Computed values

δ-WC, -2.4% uniaxial strain along [0001] / r²SCAN / ρ_ab (phonon-limited, 300 K) 10.13 micro-ohm cm / phonon resistivity ρ_ph parallel to c at T = 300 K 15.39 micro-ohm cm / electron-phonon coupling parameter 0.159 / average distance an electron travels between collisions at 300 K 24.30 nm; vs expt.: unstrained WC (P-6m2): resistivity = 19 μΩ cm
Y2C (R-3m), -3% biaxial strain in the (0001) plane, other dimensions held / PBEsol / ρ_ab (phonon-limited, 300 K) 32.65 micro-ohm cm / phonon resistivity ρ_ph parallel to c at T = 300 K 73.08 micro-ohm cm / electron-phonon coupling parameter 0.298 / average distance an electron travels between collisions at 300 K 4.795 nm; vs expt.: unstrained Y2C (R-3m): resistivity = 217 μΩ cm (polycrystal, 300 K), resistivity = 446 μΩ cm (293 K)
delta-TiN, -1% uniaxial strain along [111] / PBEsol / ρ_ab (phonon-limited, 300 K) 14.02 micro-ohm cm / phonon resistivity ρ_ph parallel to c at T = 300 K 13.63 micro-ohm cm / electron-phonon coupling parameter 0.665 / average distance an electron travels between collisions at 300 K 4.431 nm; vs expt.: unstrained TiN (face-centred cubic, Fm-3m): resistivity = 21.7 μΩ cm; unstrained TiN (rock-salt, Fm-3m): resistivity = 25 μΩ cm
fcc Ag, +1.5% biaxial strain in the (001) plane / r²SCAN / ρ_ab (phonon-limited, 300 K) 1.848 micro-ohm cm / phonon resistivity ρ_ph parallel to c at T = 300 K 1.835 micro-ohm cm / electron-phonon coupling parameter 0.145 / average distance an electron travels between collisions at 300 K 47.78 nm; vs expt.: unstrained Ag (Fm-3m): resistivity = 1.6 μΩ cm (bulk), electron–phonon coupling constant = 0.13 (recommended thermodynamic lambda); unstrained Ag (cubic, Fm-3m): resistivity = 1.59 μΩ cm (293 K)
NbTaMo (I4mm) / r²SCAN / ρ_ab (phonon-limited, 300 K) 9.983 micro-ohm cm / phonon resistivity ρ_ph parallel to c at T = 300 K 16.96 micro-ohm cm / electron-phonon coupling parameter 0.539 / average distance an electron travels between collisions at 300 K 6.908 nm
beta-MoB2 (R-3m), +0.5% biaxial strain in the (0001) plane / PBEsol / ρ_ab (phonon-limited, 300 K) 12.91 micro-ohm cm / phonon resistivity ρ_ph parallel to c at T = 300 K 6.279 micro-ohm cm / electron-phonon coupling parameter 0.376 / average distance an electron travels between collisions at 300 K 9.880 nm; vs expt.: unstrained MoB2 (phase not stated): resistivity = 45 μΩ cm (293 K)
AlHfC2 (P-6m2) / r²SCAN / ρ_ab (phonon-limited, 300 K) 68.61 micro-ohm cm / phonon resistivity ρ_ph parallel to c at T = 300 K 15.55 micro-ohm cm / average distance an electron travels between collisions at 300 K 3.055 nm
InAuPdSb (P3m1), on the lattice of InAuCuSb / PBEsol / ρ_ab (phonon-limited, 300 K) 12.49 micro-ohm cm / phonon resistivity ρ_ph parallel to c at T = 300 K 29.39 micro-ohm cm / electron-phonon coupling parameter 0.488 / average distance an electron travels between collisions at 300 K 8.278 nm
CaIrSi3 (I4mm), on the lattice of LaIrSi3 / PBEsol / ρ_ab (phonon-limited, 300 K) 33.73 micro-ohm cm / phonon resistivity ρ_ph parallel to c at T = 300 K 25.27 micro-ohm cm / electron-phonon coupling parameter 0.538 / average distance an electron travels between collisions at 300 K 5.950 nm; vs expt.: unstrained CaIrSi3 (noncentrosymmetric tetragonal, CeIrSi3 structure type, I4mm): electron–phonon coupling constant = 0.56 (single crystal, by McMillan's formula, specific heat with McMillan inversion)
B32 LiAl, -1% biaxial strain in the (001) plane / r²SCAN / ρ_ab (phonon-limited, 300 K) 38.37 micro-ohm cm / phonon resistivity ρ_ph parallel to c at T = 300 K 32.64 micro-ohm cm / electron-phonon coupling parameter 0.211 / average distance an electron travels between collisions at 300 K 15.82 nm; vs expt.: unstrained LiAl (Fd-3m): resistivity = 21 μΩ cm (295 K), resistivity = 27 μΩ cm (295 K)
MoP (P-6m2), at 4 GPa / PBEsol / ρ_ab (phonon-limited, 300 K) 10.85 micro-ohm cm / phonon resistivity ρ_ph parallel to c at T = 300 K 7.850 micro-ohm cm / electron-phonon coupling parameter 0.262 / average distance an electron travels between collisions at 300 K 11.79 nm
LaRh3B2 (P6/mmm) / r²SCAN / ρ_ab (phonon-limited, 300 K) 70.84 micro-ohm cm / phonon resistivity ρ_ph parallel to c at T = 300 K 16.71 micro-ohm cm / electron-phonon coupling parameter 0.882 / average distance an electron travels between collisions at 300 K 4.445 nm; vs expt.: electron–phonon coupling constant = 0.43 (hexagonal kagome-layered structure, by McMillan's formula, heat capacity with McMillan formula)
Ta2MoN3 (P-6m2), on the lattice of W2MoN3 / PBEsol / ρ_ab (phonon-limited, 300 K) 44.81 micro-ohm cm / phonon resistivity ρ_ph parallel to c at T = 300 K 39.92 micro-ohm cm / electron-phonon coupling parameter 1.102 / average distance an electron travels between collisions at 300 K 4.514 nm
TiWC (P3m1) / PBEsol (remark: doubtful) / ρ_ab (phonon-limited, 300 K) 75.60 micro-ohm cm / phonon resistivity ρ_ph parallel to c at T = 300 K 53.95 micro-ohm cm / electron-phonon coupling parameter 0.189 / average distance an electron travels between collisions at 300 K 6.647 nm
TiAg2Al (P4mm), on the lattice of TiCu2Al / PBEsol / ρ_ab (phonon-limited, 300 K) 14.16 micro-ohm cm / phonon resistivity ρ_ph parallel to c at T = 300 K 18.82 micro-ohm cm / electron-phonon coupling parameter 0.355 / average distance an electron travels between collisions at 300 K 8.128 nm
InCu2Sn (P-6m2), on the lattice of AgCu2Sn / PBEsol / ρ_ab (phonon-limited, 300 K) 4.908 micro-ohm cm / phonon resistivity ρ_ph parallel to c at T = 300 K 7.182 micro-ohm cm / electron-phonon coupling parameter 0.346 / average distance an electron travels between collisions at 300 K 16.39 nm
RuRh (R-3m) / PBEsol / ρ_ab (phonon-limited, 300 K) 5.892 micro-ohm cm / phonon resistivity ρ_ph parallel to c at T = 300 K 6.328 micro-ohm cm / electron-phonon coupling parameter 0.458 / average distance an electron travels between collisions at 300 K 7.788 nm
Ti2AlN (P63/mmc), at 5 GPa / PBEsol / ρ_ab (phonon-limited, 300 K) 14.79 micro-ohm cm / phonon resistivity ρ_ph parallel to c at T = 300 K 20.65 micro-ohm cm / electron-phonon coupling parameter 0.257 / average distance an electron travels between collisions at 300 K 9.453 nm; vs expt.: Ti2AlN (MAX phase, P63/mmc) at ambient pressure: resistivity = 35.002 μΩ cm (polycrystal, conductivity of a pellet); Ti2AlN (P63/mmc) at ambient pressure: resistivity = 25 μΩ cm (300 K, residual resistivity ratio 8.6)
Ag2O (P-3m1), on the lattice of Ti2O / r²SCAN / ρ_ab (phonon-limited, 300 K) 18.68 micro-ohm cm / phonon resistivity ρ_ph parallel to c at T = 300 K 16.89 micro-ohm cm / electron-phonon coupling parameter 0.374 / average distance an electron travels between collisions at 300 K 6.028 nm
Hf2Ge (I4/mcm), +2.4% biaxial strain in the (001) plane / PBEsol (remark: doubtful) / ρ_ab (phonon-limited, 300 K) 46.26 micro-ohm cm / phonon resistivity ρ_ph parallel to c at T = 300 K 16.41 micro-ohm cm / electron-phonon coupling parameter 0.298 / average distance an electron travels between collisions at 300 K 8.417 nm; vs expt.: unstrained Hf2Ge (I4/mcm): resistivity = 40 μΩ cm (polycrystal, 293 K, four-probe)
face-centered cubic Ir, +3.6% uniaxial strain along [001] / PBEsol / ρ_ab (phonon-limited, 300 K) 5.134 micro-ohm cm / phonon resistivity ρ_ph parallel to c at T = 300 K 4.811 micro-ohm cm / electron-phonon coupling parameter 0.443 / average distance an electron travels between collisions at 300 K 7.956 nm; vs expt.: unstrained Ir (Fm-3m): resistivity = 5.3 μΩ cm (298 K, near room temperature), resistivity = 5.3 μΩ cm (293 K), electron–phonon coupling constant = 0.34 (by McMillan's formula, inverted McMillan formula from Tc and the Debye temperature)
NiAs-type SnCu (P63/mmc), +1.2% biaxial strain in the (0001) plane / PBEsol / ρ_ab (phonon-limited, 300 K) 5.378 micro-ohm cm / phonon resistivity ρ_ph parallel to c at T = 300 K 7.265 micro-ohm cm / electron-phonon coupling parameter 0.347 / average distance an electron travels between collisions at 300 K 15.82 nm
C15 HfW2 (Fd-3m), -1% uniaxial strain along [111] / PBEsol / ρ_ab (phonon-limited, 300 K) 10.91 micro-ohm cm / phonon resistivity ρ_ph parallel to c at T = 300 K 10.80 micro-ohm cm / electron-phonon coupling parameter 0.212 / average distance an electron travels between collisions at 300 K 15.21 nm
LaNi2P2 (I4/mmm), on the lattice of CaNi2P2 / PBEsol / ρ_ab (phonon-limited, 300 K) 20.72 micro-ohm cm / phonon resistivity ρ_ph parallel to c at T = 300 K 12.11 micro-ohm cm / electron-phonon coupling parameter 0.264 / average distance an electron travels between collisions at 300 K 10.38 nm; vs expt.: unstrained LaNi2P2 (I4/mmm): resistivity = 152 μΩ cm (polycrystal, 300 K, four-probe ac)